Calculated properties

Task: estimate the DFT (PBEsol) result for WCo6Al5 in Cmmm (spins alternating (001) planes).
Answer: volume 11.7 Å³ per atom

Q: What does DFT (PBEsol) give for orthorhombic Ti8SiGeC4S2 in Imm2 (external pressure of 16 GPa)?
A: The volume is 11.6 Å³ per atom.

Q: What does HSE06 hybrid DFT give for trigonal CsCaSbCl6 in P312?
A: The lattice constant a is 7.110 Å, the lattice constant c is 7.663 Å, the density is 2.512 g/cm³ and the mean distance to the nearest neighbour is 2.767 Å.

Q: What does r2SCAN meta-GGA give for MoFeIr2 in P4/mmm (-1.2% uniaxial strain along [001])?
A: The mean transverse strain is 0.354 %.

Task: estimate the DFT (PBEsol) result for CdPbSSe in R3m.
Answer: lowest optical phonon at the zone centre (negative if imaginary) 64.73 cm⁻¹

Task: estimate the OFR2 result for L12 ErPt3.
Answer: volume 16.7 Å³ per atom
Measurements on it find a volume of 16.63 Å³/atom (diffraction).

Q: What does DFT-LDA give for tetragonal Mn2FeSi in I4/mmm?
A: The energy of formation is -0.36 eV per atom.

Q: What does mBJ give for tetragonal Cd4ZnSe5 in I-4?
A: The mean electron mass is 0.17 electron masses.

Task: estimate the HSE06 hybrid DFT result for cubic Cs2InCrCl6 in Fm-3m (remark: not the ground state).
Answer: mean electron mass 0.49 electron masses

Q: What does DFT (PBEsol) give for In4AsPSb2 in I-4 (+1.5% shear strain between [001] and [110])?
A: The energy relative to the unstrained cell is 0.666 meV/atom and the shear stress is 0.473 GPa.

Q: What does DFT (PBEsol) give for orthorhombic Mg3HfTi2Ag6 in Cmmm ([100] axis strained by +2%, remaining dimensions unchanged)?
A: The net moment is 0.20 μB per atom.

Q: What does rev-vdW-DF2 give for trigonal In3GaN3Sb in P3m1 (with the lattice vectors of In3AlN3Sb)?
A: The calculated band gap is 0.00 eV.

Q: What does SevenNet-l3i5 (machine-learned potential) give for LuCo2As2 in I4/mmm?
A: The shear modulus (Hill average) is 30.78 GPa, the Young's modulus (Hill average) is 85.74 GPa, the elastic constant C11 is 199.0 GPa, the elastic constant C12 is 85.80 GPa, the elastic constant C13 is 102.5 GPa and the elastic constant C33 is 226.2 GPa.

Q: What does DFT (PBEsol) give for orthorhombic Mn2FeCo4Ni5 in Pmm2?
A: The energy of formation is -0.01 eV per atom.

Q: What does SevenNet-l3i5 (machine-learned potential) give for FePtNi2Si5 in Imm2?
A: The energy of formation is -0.38 eV per atom.

Task: estimate the HSE06 hybrid DFT result for V4WC4P in R-3m.
Answer: density of states within about 0.2 eV of the Fermi level 0.527 states/eV per atom

Task: estimate the MS2 result for tetragonal La2Pt4InSn3 in P-4m2.
Answer: reflectance at 589 nm 47.58 %, refractive index at 589 nm 2.559, extinction coefficient at 589 nm 2.619, refractive index at 193 nm 1.510 and extinction coefficient at 193 nm 1.972

Task: estimate the HSE06 hybrid DFT result for monoclinic LaNiAl in C2/m.
Answer: density of states within about 0.2 eV of the Fermi level 0.378 states/eV per atom

Task: estimate the DFT (PBEsol) result for tetragonal La2Ni3MnSn4 in P-4m2 (remark: not the ground state).
Answer: volume 20.3 Å³ per atom

Task: estimate the DFT (PBEsol) result for cubic Lu2Zr2S7 in Fd-3m (remark: doubtful: the gap is so narrow that the bands may be inverted).
Answer: mean electron mass 0.26 electron masses

Q: What does DFT (PBEsol) give for tetragonal PdAg4Zn4 in I4/mmm?
A: The elastic constant C33 is 128.3 GPa, the elastic constant C44 is 61.85 GPa, the Poisson's ratio (Hill average) is 0.396, the longitudinal speed of sound in a polycrystal is 4.026 km/s, the transverse speed of sound in a polycrystal is 1.670 km/s and the elastic Debye temperature is 227.6 K.

Q: What does PET-MAD-S 1.6 (machine-learned potential) give for tetragonal SrAu5Zn in I-4m2?
A: The volume is 19.8 Å³ per atom.

Q: What does DFT (PBEsol) give for trigonal YNbN2 in P3m1 (ordered, space group P3m1, 25% unlike pairs)?
A: The density of states within about 0.4 eV of the Fermi level is 0.209 states/eV per atom and the energy relative to the P63/mmc order is 148.9 meV/atom.

Q: What does DFT (PBEsol) give for Sc2Rh4Pd2B in I4/mmm?
A: The lowest optical phonon at the zone centre (negative if imaginary) is 99.18 cm⁻¹.

Q: What does WC give for tetragonal BaSrTa2O6 in P4/mmm?
A: The density of states within about 0.2 eV of the Fermi level is 0.244 states/eV per atom.

Q: What does DFT-LDA give for monoclinic Sc6SiTe4S in C2/m?
A: The density of states within about 0.4 eV of the Fermi level is 0.511 states/eV per atom.

Task: estimate the HSE06+D3 result for HCl in Pnma (at 6 GPa) (remark: doubtful: two programs disagree under rev-vdW-DF2).
Answer: mean distance to the nearest neighbour 1.305 Å, shortest distance from Cl to its first shell of neighbours 1.305 Å and longest distance from Cl to its first shell of neighbours 1.305 Å

Q: What does MACE-MPA-0 (machine-learned potential) give for rhombohedral InZrN2 in R-3m?
A: The energy relative to the P4/mmm order is 60.31 meV/atom.

Q: What does DFT-LDA give for trigonal NaCrSe2 in P-3m1?
A: The elastic constant C33 is 90.84 GPa, the elastic constant C44 is 29.59 GPa, the largest spin moment on one atom is 2.726 μB, the magnetocrystalline anisotropy (positive for an easy axis) is 0.006 meV/atom, the magnetocrystalline anisotropy per volume (positive for an easy axis) is 0.052 MJ/m³ and the orbital moment of the most magnetic element is 0.004 μB.
As measured, NaCrSe2 (R-3m) has an ordered moment of 2.36 μB (for Cr, powder neutron diffraction).

Q: What does r2SCAN meta-GGA give for InAlPSb in P3m1?
A: The elastic constant C13 is 29.49 GPa, the elastic constant C33 is 131.3 GPa, the elastic constant C44 is 25.31 GPa, the Poisson's ratio (Hill average) is 0.275, the Vickers hardness (empirical estimate) is 4.880 GPa and the longitudinal speed of sound in a polycrystal is 4.837 km/s.

Task: estimate the HSE06 hybrid DFT result for monoclinic Ca3CoC4 in C2/m.
Answer: calculated band gap 0.00 eV

Task: estimate the r²SCAN+D3(BJ) result for orthorhombic nitrosyl chloride (NOCl) in Pnma (external pressure of 2 GPa).
Answer: calculated smallest direct gap 1.899 eV